Computed values

With revM06, we obtain for C₃₄H₃₀N₄S₂ [P1̄, #2] a calculated direct gap E_g,dir of 2.889 eV.
Calculations on PbSnO3 [C2/m] (+1.5% biaxial strain in the (001) plane) with HSE yield a calculated direct gap E_g,dir of 3.229 eV. Experiment gives unstrained PbSnO3 (Fd-3m) a band gap of 2.8 eV (powder, UV-vis diffuse reflectance).
Calculations on NaAgI₆ [P1̄, #2] with B1WC yield a calculated direct gap E_g,dir of 1.062 eV.
Calculations on Mg₅ZnSSe₅ [R3, #146] with B3LYP yield a calculated direct gap E_g,dir of 3.921 eV.
With HSE, we obtain for SrHfO₃ [Cmcm, #63] (-1% uniaxial strain along [100]) a calculated direct gap E_g,dir of 4.924 eV, an E_strain of 0.632 meV atom⁻¹ and a stress along the uniaxial loading direction (positive for tension) of -0.832 GPa. In experiments on SrHfO3 (Pnma), the band gap is 6.1 eV (film, spectroscopic ellipsometry).
Calculations on ordered CuGaS₁.₅Te₀.₅ [C2, #5] with HSE yield a calculated direct gap E_g,dir of 1.837 eV and a reciprocal of the direction-averaged inverse hole effective mass of 0.396 m_e.
With HSE, we obtain for La2Hf2O5Se2 [I4/mmm] (+1.5% biaxial strain in the (001) plane, other dimensions held) a calculated direct gap E_g,dir of 3.007 eV.
With GGA-PBEsol, we obtain for Li8SnGeO8 [Amm2] (+4.5% shear strain between [010] and [001]) a calculated direct gap E_g,dir of 3.196 eV.
Calculations on Sb₂Te₃ [P3̄m1, #164] with GW (G0W0 from r2SCAN) yield a calculated direct gap E_g,dir of 0.629 eV.
Calculations on ordered ZnInAsSe₀.₅S₀.₅ [Pm, #6] (+2.25% shear strain between [100] and [010]) with HSE yield a calculated direct gap E_g,dir of 0.942 eV and a median photon energy hν for optical transitions of 5.195 eV.
Calculations on Sn₂GeS₆ [R3̄, #148] (at 2 GPa) with r2SCAN+rVV10 yield a calculated direct gap E_g,dir of 1.553 eV.
Calculations on ordered PbSe₀.₅Te₀.₅ [Pmn2₁, #31] with GW (G0W0 from r2SCAN) yield a calculated direct gap E_g,dir of 0.989 eV. Experimentally, PbSe0.5Te0.5 (alloy, Fm-3m) has a band gap of 0.3 eV (300 K, optical gap).
Calculations on ordered InSe₀.₅S₀.₅ [P6̄m2, #187] (-1% biaxial strain in the (0001) plane) with B3LYP yield a calculated direct gap E_g,dir of 1.801 eV.
Calculations on Zn₃SnHg₂S₆ [P1, #1] (-1.2% uniaxial strain along [100]) with HSE yield a calculated direct gap E_g,dir of 1.953 eV, an E_strain of 0.473 meV atom⁻¹ and a stress along the uniaxial loading direction (positive for tension) of -0.529 GPa.
Calculations on ordered Ba₀.₂₅Sr₀.₇₅ZrO₃ [Amm2, #38] with MN12-SX yield a calculated direct gap E_g,dir of 5.271 eV.
Calculations on KO₂Cl [Cmcm, #63] with B1WC yield a calculated direct gap E_g,dir of 4.565 eV.
Calculations on Be2F3I [Cm] (+0.5% uniaxial strain along [010]) with DD-RSH-CAM yield a calculated direct gap E_g,dir of 8.521 eV.
With B3LYP+SOC, we obtain for C₂H₁₈CdN₂O₁₂S₂ [P1̄, #2] (at 1.5 GPa) a calculated direct gap E_g,dir of 7.029 eV.
Calculations on SnWO5 [C2] (+1% uniaxial strain along [010]) with M06-2X yield a calculated direct gap E_g,dir of 7.189 eV.
With HSE, we obtain for InAsSSe₂ [P3m1, #156] a calculated direct gap E_g,dir of 1.098 eV.
With HSE06@PBE, we obtain for ordered AlP₀.₆As₀.₄ [C2, #5] (on the lattice of Ga5P3As2) a calculated direct gap E_g,dir of 2.577 eV.
With r2SCAN+rVV10, we obtain for Pb₂S₃ [R3̄, #148] a calculated direct gap E_g,dir of 0.541 eV.
Calculations on ordered GaP₀.₅As₀.₅ [Cm, #8] with GW (G0W0 from r2SCAN) yield a calculated direct gap E_g,dir of 2.164 eV. Measurements on GaP0.5As0.5 (alloy, F-43m) find a smallest direct gap of 2.04 eV (polycrystal, 1e+17 carriers per cm³, 300 K, electroreflectance).
Calculations on NaH6PO6 [P212121] (at 5 GPa) with DD-r2SCANH yield a calculated direct gap E_g,dir of 10.62 eV.